Pb2 S1 Se1 (I4$_1$/amd, no. 141), at 3 GPa
functional: HSE06
remark: without LO-TO splitting
highest optical phonon frequency at Γ: 190 cm⁻¹

B1 H1 S1 (P2$_1$/m, no. 11)
functional: evGW@r2SCAN
calculated band gap: 6.1 eV

Br1 P1 Sr2 (I4$_1$/amd, no. 141)
functional: optB88-vdW
orientationally averaged effective hole mass (harmonic average): 0.676 m₀
Voigt–Reuss–Hill shear modulus: 23.22 GPa
isotropic Young's modulus in the Voigt–Reuss–Hill (VRH) scheme: 57.01 GPa
elastic stiffness constant C$_{11}$: 92.05 GPa
elastic stiffness constant C$_{12}$: 14.85 GPa
elastic stiffness constant C$_{13}$: 13.83 GPa

Cd1 Mg2 Se1 Te2 (I$\bar{4}$m2, no. 119)
functional: HSEsol
calculated band gap: 2.2 eV

Be2 Cd2 Se1 Te3 (Amm2, no. 38)
functional: PBEsol
orientationally averaged effective hole mass (harmonic average): 0.227 m₀
Voigt–Reuss–Hill shear modulus: 23.02 GPa
isotropic Young's modulus in the Voigt–Reuss–Hill (VRH) scheme: 60.18 GPa
Poisson's ratio from the Hill-averaged bulk and shear moduli: 0.307
longitudinal wave speed c$_L$ in a polycrystal: 3.848 km s⁻¹

B2 CoFe (Pm$\bar{3}$m, no. 221), -1.2% biaxial strain in the (110) plane
functional: rev-vdW-DF2
volume: 11 Å3/atom
experimental value: unstrained CoFe (Pm-3m): volume = 11.66 Å³/atom (diffraction)

hafnium titanium germanide Hf$_3$TiGe$_2$ (Fmm2, no. 42)
functional: OFR2
ΔE$_f$: -0.6 eV per atom

Br3 Cl1 H3 I2 Li3 (Cm, no. 8)
functional: HSE06
calculated band gap: 5.1 eV

tantalum molybdenum nitride TaMoN$_2$ (Pmm2, no. 25)
functional: MACE-MPA-0 (machine-learned potential)
frequency of the lowest Γ-point optical mode (negative values denote imaginary frequencies): 143.5 cm⁻¹

intermetallic WNi$_3$ (I4/mmm, no. 139)
functional: rev-vdW-DF2
calculated band gap: 0.0 eV

Bi1 Mg2 Na2 P1 (P4mm, no. 99)
functional: LDA
ΔE$_f$: -0.5 eV per atom

beta-CoAl
functional: r2SCAN+rVV10
volume: 11 Å3/atom

intermetallic Nb$_3$Au$_2$ (I4/mmm, no. 139), +2.4% biaxial strain in the (001) plane
functional: MACE-MPA-0 (machine-learned potential)
remark: without LO-TO splitting
highest optical phonon frequency at Γ: 178 cm⁻¹

Cd2 F1 N1 (I4$_1$/amd, no. 141)
functional: HSE06
remark: doubtful: it includes the strain energy of another functional's geometry
ΔE$_f$: -0.5 eV per atom

Be1 S2 Se1 Zn2 (I$\bar{4}$m2, no. 119)
functional: DD-r2SCANH
calculated direct gap E$_g$,dir: 4.007 eV

As2 In6 N3 P1 (P31m, no. 157), at 4 GPa
functional: PBEsol
frequency of the lowest Γ-point optical mode (negative values denote imaginary frequencies): 43.30 cm⁻¹

intermetallic Zr$_3$In$_2$Zn (P4/mmm, no. 123)
functional: HSE06
calculated band gap: 0.0 eV

barium palladium oxide Ba$_2$PdO$_4$ (Cmmm, no. 65)
functional: r2SCAN
volume: 19 Å3/atom

Cd2HgZnTe4 (Cm)
functional: HSE06
frequency of the lowest Γ-point optical mode (negative values denote imaginary frequencies): 27.01 cm⁻¹

lanthanum titanium oxide La$_4$Ti$_3$O$_{12}$ (R$\bar{3}$, no. 148), +1.5% biaxial strain in the (0001) plane
functional: PBEsol
calculated direct gap E$_g$,dir: 2.866 eV
experimental value: unstrained La4Ti3O12 (R-3): band gap = 3.95 eV (powder, diffuse reflectance onset)

Pb5 S2 Sn1 Te4 (Cm, no. 8)
functional: optB88-vdW
remark: doubtful: it includes the strain energy of another functional's geometry
ΔE$_f$: -0.5 eV per atom

titanium indium silicide TiInSi (Cmcm, no. 63)
functional: r2SCAN
electron-phonon coupling parameter: 0.442
conduction-electron mean free path at 300 K: 7.684 nm

NbRuAl (Cmcm)
functional: r2SCAN+SOC
volume: 16 Å3/atom

CaMnF6 (R-3m)
functional: vdW-DF-C09
remark: doubtful: it includes the strain energy of another functional's geometry
ΔE$_f$: -3.1 eV per atom

cadmium mercury sulfide CdHgS$_2$ (I$\bar{4}$2d, no. 122), +0.5% biaxial strain in the (100) plane
functional: SevenNet-0+D3(BJ) (machine-learned potential)
frequency of the lowest Γ-point optical mode (negative values denote imaginary frequencies): 26.08 cm⁻¹

iron tantalum telluride FeTaTe$_3$ (P2$_1$/m, no. 11)
functional: r2SCAN+D3(BJ)
mean bond length at the Te site for 3-fold coordination: 2.727 angstrom

pyroxene-type BiGaO$_3$, -0.75% biaxial strain in the (010) plane
functional: PBEsol
volume: 14 Å3/atom

Mg1 Pb1 Se1 Te1 (R3m, no. 160)
functional: PBEsol
remark: without LO-TO splitting
highest optical phonon frequency at Γ: 202 cm⁻¹

gold fluoride AuF$_3$ (P6$_3$22, no. 182)
functional: WC
frequency of the lowest Γ-point optical mode (negative values denote imaginary frequencies): 92.65 cm⁻¹

intermetallic MgCuAl (Cmcm, no. 63)
functional: PET-OMAD-S (machine-learned potential)
volume: 16 Å3/atom

As6 Ga7 Sb1 (I$\bar{4}$m2, no. 119)
functional: r2SCAN
average electron effective mass: 0.04 m₀

zirconium tantalum titanium germanide Zr$_4$Ta$_3$TiGe$_4$ (I$\bar{4}$2m, no. 121)
functional: r2SCAN+SOC
calculated band gap: 0.0 eV